DFT results

Ba-La-Y-Pd compound Ba₂LaYPd₄ (Pmm2, No. 25) by r2SCAN -> crystal density 6.96 g/cc, decomposition energy (negative if stable) 26 meV per atom, cohesion energy 4.28 eV atom⁻¹, density of states at the Fermi level 0.60 per eV per atom
magnesium thiogallate (P-3m1, No. 164) by HSE06+D3 -> calculated Eg 2.42 eV
F₃HPb (P2₁/m, No. 11) by r2SCAN+rVV10 -> V/N 14.0 Å^3/atom
thorium nitride iodide (P4/nmm, No. 129) by r2SCAN+D4 -> calculated smallest direct bandgap minus fundamental bandgap of an isolated layer 0.08 eV, ionisation energy of a free-standing layer 6.19 eV, work function difference ΔΦ between the two faces of a free-standing layer 0.00 eV, calculated Eg(monolayer) − Eg(bulk) 0.05 eV, areal magnetization of an isolated monolayer 0 μB per nm²
Si: the Si(001) surface with 1 B and 2 Ga added, structure 2fc0cb by our DFT code (PBEsol) -> energy difference ΔE with respect to the starting configuration 0.34 eV
ISSm (R-3m, No. 166) by rev-vdW-DF2 -> V/N 32.5 Å^3/atom; vs expt.: volume 32.46 Å³/atom (diffraction)
S₄SiSr₂ (P2₁/m, No. 11) by r2SCAN -> magnetic moment per atom 0.00 μB per atom
cesium palladium platinum oxide (Cs₂PdPt₂O₄) (C2/m, No. 12) by r2SCAN+rVV10 -> magnetic moment per atom 0.00 μB per atom
Bi2ScO4Cl (P4/mmm) by r2SCAN -> magnetic moment per atom 0.00 μB per atom
YNiC2 (Amm2) by r2SCAN -> E_form -0.44 eV atom⁻¹
La-Ni-Al compound LaNiAl (C2/m, No. 12) by r2SCAN -> crystal density 5.95 g/cc, decomposition energy (negative if stable) -25 meV per atom, cohesion energy 4.59 eV atom⁻¹, density of states at the Fermi level 0.43 per eV per atom
lead hafnium oxide (PbHfO₄) (P2/c, No. 13) by r2SCAN+rVV10 -> V/N 12.9 Å^3/atom
HfO2: monoclinic HfO2 with 4 O added, structure 57fcce by our DFT code (PBEsol) -> energy difference ΔE with respect to the starting configuration -0.11 eV
thorium monotelluride (P-6m2, No. 187) by r2SCAN+rVV10 -> magnetic moment per atom 0.00 μB per atom
H₄InO₄Rb (I-4, No. 82) by r2SCAN -> E_form -1.31 eV atom⁻¹
dysprosium iron silicide (DyFeSi) (P4/nmm, No. 129) by r2SCAN (remark: 4f moments left out) -> max. atomic moment 2.34 μ_B, saturation magnetization 0.00 T, magnitude of the spin polarisation of the Fermi-level density of states 0.0 %, ferromagnetic stabilization energy relative to the lowest competing magnetic order -18 meV per magnetic atom; vs expt.: saturation moment per atom 1.73 μB (PbFCl type)
CsCl-type RhZr, (211)-oriented surface by r2SCAN+rVV10 -> surface formation energy 1.92 J m-2
lithium tellurate (C2/c, No. 15) by LDA -> magnetic moment per atom 0.00 μB per atom
potassium barium phosphide (KBaP₇) (P2₁/m, No. 11) by r2SCAN+rVV10 -> E_form -0.49 eV atom⁻¹
palladium gallium phosphide (Pd₅GaP) (P4/mmm, No. 123) by r2SCAN -> V/N 14.8 Å^3/atom
ZIF(Zn) functionalized with CH₃ at ligand site 2 and having N at sites 4 and 5 by our DFT code (PBE-D3) -> bulk modulus under uniform strain 10.3 GPa, ε_static 2.41, ρ_calc 0.934 g/cc
Ba7Cu4S4 (P-3m1), (0001) surface by PBE -> workfunction 2.28 eV
yttrium bismuth oxide (Y₂BiO₂) (I4/mmm, No. 139) by r2SCAN+rVV10 -> crystal density 6.98 g/cc, decomposition energy (negative if stable) -71 meV per atom, cohesion energy 6.38 eV atom⁻¹, density of states at the Fermi level 0.12 per eV per atom
Os(0001)-supported Pt₃Re overlayer (applied strain −1.5%, 25 °C, 10000 Pa) by VASP (RPBE) -> E_exch with layer 2 (minimum) -0.21 eV, activation barrier for the O + H reaction 1.10 eV, activation barrier for OH + H 0.99 eV, log10 of the surface cleaning time in seconds 5.64